First-principles data

* monoclinic TiZrN2 in P2/m, +2.4% strain applied along the [001] axis: DFT (PBEsol) atomic volume 10.7 Å³/atom
* trigonal ZnCdO2 in P3m1: revPBE+D3 atomic volume 14.4 Å³/atom
* TiN in P63/mmc, -2% uniaxial strain along [11-20]: CHGNet 0.3.0 (machine-learned potential) atomic volume 9.7 Å³/atom [experiment: unstrained TiN (Fm-3m): volume 9.51 Å³/atom (diffraction)]
* monoclinic GeSi2N4 in Pm, biaxial ε∥ = +1%, (100) plane: DFT (PBEsol) atomic volume 11.3 Å³/atom
* SrSn2Si2 in P-3m1: optB86b-vdW atomic volume 26.7 Å³/atom
* orthorhombic Ta3CN2 in Amm2: DFT (PBEsol) atomic volume 11.5 Å³/atom
* h-BN: vdW-DF-cx atomic volume 8.6 Å³/atom [experiment: volume 9.04 Å³/atom (diffraction)]
* fluorite-type NiSi2: PET-OMat-S (machine-learned potential) atomic volume 13.3 Å³/atom [experiment: volume 13.17 Å³/atom (diffraction)]